DFT (r2SCAN) run on Tl3ErV2O8 in P-3m1 finished: mean atomic volume = 16.9 Å^3/atom
rev-vdW-DF2 run on Bi4SSeTe4 in R3m, -2% uniaxial strain along [11-20] finished: mean atomic volume = 31.9 Å^3/atom
DFT-PBEsol run on CoPd2Mn in I4/mmm, No. 139 finished: mean atomic volume = 13.3 Å^3/atom
OFR2 run on Ti3PO2 in P-3m1, No. 164 finished: mean atomic volume = 11.4 Å^3/atom
DFT-PBEsol run on Rh2Ni2WNb in Imm2, No. 44 finished: mean atomic volume = 13.5 Å^3/atom
rVV10 run on carbon diselenide in Pa-3, No. 205, at p = 1.5 GPa finished: mean atomic volume = 26.0 Å^3/atom
r2SCAN-L run on TiRhCoCu in F-43m finished: mean atomic volume = 13.0 Å^3/atom
SOGGA11 run on Pb8S5SeTe2 in P2/m, +4.5% uniaxial strain along [001] finished: mean atomic volume = 28.4 Å^3/atom
DFT-PBEsol run on Zn4Au5Ge in P4/mmm, No. 123, at p = 16 GPa finished: mean atomic volume = 14.4 Å^3/atom
MACE-MPA-0 (machine-learned potential) run on Ni9PtFe2 in Cmmm, No. 65, -1.5% strain applied along the [001] axis finished: mean atomic volume = 11.5 Å^3/atom
DFT (LDA) run on Zn4Hg3CdTe8 in P3m1, No. 156 finished: mean atomic volume = 30.5 Å^3/atom
GFN1-xTB (tight binding) run on Bi4GaSe7 in P-3m1, No. 164 finished: mean atomic volume = 24.9 Å^3/atom
rev-vdW-DF2 run on HfMoS2Te2 in P-6m2 finished: mean atomic volume = 22.1 Å^3/atom
DFT (r2SCAN) run on GaV3O8 in Cm, No. 8, non-spin-polarized finished: mean atomic volume = 11.2 Å^3/atom
DFT-PBEsol run on Bi2Ir2O7 in Fd-3m, -1.6% uniaxial strain along [111] finished: mean atomic volume = 12.4 Å^3/atom
DFT-PBEsol run on wurtzite-derived beryllium silicon nitride, -0.75% (001) biaxial strain finished: mean atomic volume = 8.2 Å^3/atom; vs lab value: unstrained BeSiN2 (Pna21): volume = 8.36 Å³/atom (diffraction)
DFT (LDA) run on Y2AsBi in P4/mmm, No. 123 finished: mean atomic volume = 26.3 Å^3/atom
DFT (r2SCAN) run on Co3RuNb2Si4 in P-4m2, No. 115, at p = 15 GPa finished: mean atomic volume = 12.4 Å^3/atom
MACE-MPA-0 (machine-learned potential) run on NiCr5Nb6 in Immm, No. 71 finished: mean atomic volume = 14.9 Å^3/atom
DFT-PBEsol run on VFeSc2O6 in R3, No. 146, -0.8% (0001) biaxial strain (remark: doubtful) finished: mean atomic volume = 10.5 Å^3/atom
DFT (r2SCAN) run on VCr4N3 in P6_3/mmc, No. 194 (remark: doubtful) finished: mean atomic volume = 10.5 Å^3/atom
GAM run on GeSi5 in R32, No. 155 finished: mean atomic volume = 20.5 Å^3/atom
r2SCAN+rVV10 run on Ni6Pt4Co3Fe in Pm, No. 6 finished: mean atomic volume = 12.3 Å^3/atom
SevenNet-l3i5 (machine-learned potential) run on Sn2SrBa2O7 in I4/mmm, No. 139, at p = 5 GPa finished: mean atomic volume = 15.1 Å^3/atom